DFT results

TiSn2SiO8 [P3m1] / PBEsol / lattice constant a 5.875 Å / lattice constant c 9.763 Å / density 2.511 g/cm³ / mean distance to the nearest neighbour 1.738 Å
tetragonal MoCaBa2O6 [I4/m] / PBE (remark: without LO-TO splitting) / highest zone-center phonon 757 cm-1 [measured: MoCaBa2O6 (Fm-3m): highest zone-centre phonon 802 cm⁻¹ (powder, Raman)]
trigonal ZnCoTe2 [P3m1], under biaxial strain of -0.75% in the (11-20) plane / PBE / strain normal to the (11-20) plane 0.667 %
tetragonal B2AsN [P-4m2] / PBEsol / lattice constant a 2.973 Å / lattice constant c 4.278 Å / density 4.855 g/cm³ / mean distance to the nearest neighbour 1.772 Å